Calculated properties

[MACE-MPA-0 (machine-learned potential)] 1T-titanium diselenide (remark: doubtful: it includes the strain energy of another functional's geometry): formation energy = -1.09 eV per atom
[MACE-MPA-0 (machine-learned potential)] ordered Al0.75Ga0.25Sb0.5As0.5 (Fmm2, no. 42), +1.6% (001) biaxial strain, out-of-plane dimension fixed: energy relative to the unstrained cell = 5.063 meV/atom, mean in-plane stress, positive in tension = 1.852 GPa
[PET-OMat-S (machine-learned potential)] ordered In0.75Ga0.25Sb (P-43m, no. 215): lowest optical phonon at the zone centre (negative if imaginary) = 31.02 cm⁻¹
[DFT-PBEsol] ordered BaZr0.5Ti0.5O3 (P4/mmm, no. 123) (remark: doubtful): hole mass (harmonic mean over directions) = 1.171 m_e
[DFT-PBEsol] alpha-quartz germania: volume = 13.6 Å³ per atom [experiment: volume = 13.53 Å³/atom (diffraction)]
[DFT-PBE] AlB2-type scandium diboride, uniaxial [11-20] strain of +2%: lowest optical phonon at the zone centre (negative if imaginary) = 406.0 cm⁻¹
[DFT (LDA)] Al4CuNiIr2 (Cmmm, no. 65), uniaxial [010] strain of +2.4%: density of states within about 0.2 eV of the Fermi level = 0.312 states/eV per atom, energy relative to the unstrained cell = 3.107 meV/atom, uniaxial stress, positive in tension = 2.709 GPa
[DFT-PBE] Zn2HfSnO6 (R3), -1% uniaxial strain along [0001]: volume = 11.8 Å³ per atom
[PET-MAD-S 1.6 (machine-learned potential)] Cd7SeSTe5 (Cm, no. 8) (remark: without LO-TO splitting): highest zone-center phonon frequency = 250 cm⁻¹
[PET-OMAD-S (machine-learned potential)] GaAlScN3 (P3m1, no. 156): elastic constant C44 = 120.9 GPa, Poisson's ratio (Hill average) = 0.241, longitudinal speed of sound in a polycrystal = 8.846 km/s, transverse speed of sound in a polycrystal = 5.168 km/s, elastic Debye temperature = 802.0 K
[DFT (r2SCAN)] V2GdLaO6 (P4/mmm, no. 123) (remark: not the ground state; doubtful: it includes the strain energy of another functional's geometry): formation energy = -3.12 eV per atom
[DFT-PBEsol] CSiO4 (F-43m) (remark: doubtful): hole mass (harmonic mean over directions) = 1.417 m_e